Computed values

crystal, symmetry, theory, remark, volume [Å³/atom], experiment
Hg₂Mg, #12, MACE-MPA-0 (machine-learned potential), doubtful: it relaxed to a cell whose proportions differ from the given one's by over 8%, 22.7, Hg2Mg (I4/mmm): volume 21.60 Å³/atom (diffraction)
ZnHg3S4, P-43m, Stillinger-Weber (force field), -, 23.8, -
NbSiC₂, #186, SevenNet-0 (machine-learned potential), doubtful: it relaxed to a cell whose proportions differ from the given one's by over 8%, 12.1, -
AlGaPSb, #156, PET-OMAD-S (machine-learned potential), -, 24.4, -